Simulation summary

- vacancy-ordered double perovskite Cl6Cs2Ti: r²SCAN V/N 30.5 Å3/atom [measured: volume 29.64 Å³/atom (diffraction)]
- Ir4Ga3Zn (space group P4/mmm): PET-OMat-S (machine-learned potential) ΔH_f -0.37 eV atom⁻¹
- BeCdO2 (space group I-42d), -1% uniaxial strain parallel to [100]: PBEsol elastic strain energy 0.439 meV per atom, uniaxial stress σ (positive in tension) -1.303 GPa
- PdTeSe (space group P21/c): r2SCAN+rVV10 near-Fermi-level density of states (DOS, window half-width ≈ 0.4 eV) 0.500 states/eV per atom
- Mg3STe3Zn (space group R3m): PBEsol V/N 29.0 Å3/atom
- Ag2BeS4Ti (space group I-42m): MS1 V/N 20.4 Å3/atom
- CdPb3Se3Te (space group R3m): HSE06 computed electronic band gap 1.52 eV
- In4S5Se (space group Cm): rVV10 m_h* (harmonic average over directions) 0.691 mₑ, maximum phonon frequency at Γ (simulation cell) 293.3 1/cm, energy relative to the composition-weighted average of In2S3 and In2Se3 in their Cm forms 3.694 meV per atom
- Sr2Ga3Al4Si (space group P-4m2): HSE06 computed electronic band gap 0.00 eV
- Br3CsMg (space group P63/mmc): PBEsol lowest ω_opt(Γ) (< 0 if imaginary) 29.66 1/cm
- CdSe3TeZn3 (space group Pmm2), -1.2% uniaxial strain parallel to [010]: Stillinger-Weber (force field) V/N 25.3 Å3/atom
- AgAuLaPt (space group R3m): r²SCAN electrical resistivity at 300 K 21.0 μΩ·cm
- Al2Mg2S2Se3 (space group P-3m1), -4.5% uniaxial strain parallel to [1-100]: TASK computed minimum direct band gap 3.218 eV
- AcCuF6 (space group C2/m), at 2.5 GPa: HSE06 maximum distance from Ac to its first-shell neighbors 2.687 Å, relative volume change -2.300 %
- W4Ru (space group I4/mmm): PBEsol V/N 15.3 Å3/atom
- Cd2SeTe3Zn2 (space group P-4m2): Stillinger-Weber (force field) (remark: without LO-TO splitting) highest-frequency Γ mode without LO–TO splitting 297 1/cm
- AgNi2Pt3 (space group P4/mmm): EAM (force field) incompressibility 187 GPa
- CuIr2Pt (space group P4/mmm): HSEsol (remark: doubtful) near-Fermi-level density of states (DOS, window half-width ≈ 0.2 eV) 0.660 states/eV per atom, avg. Fermi velocity v_F 5.409 10⁵ m/s
- CaY3 (space group P4/mmm): r²SCAN ΔH_f 0.09 eV atom⁻¹
- Ba3O4S5Sc2Zr (space group P1): PBEsol transverse acoustic velocity v_T in polycrystalline form 2.812 km/s, θ_D from the mean sound velocity 342.2 K
- Al5As7In2 (space group R3m): r²SCAN m_h* (harmonic average over directions) 0.241 mₑ
- BHf (space group P21/m): HSE06 V/N 12.9 Å3/atom
- HfZr3Ta2N6 (space group C2): PET-OMAD-S (machine-learned potential) ΔH_f -1.69 eV atom⁻¹
- 1T-Gd2CCl2 (space group P-3m1): HSE06+D3(BJ) ΔH_f -1.68 eV atom⁻¹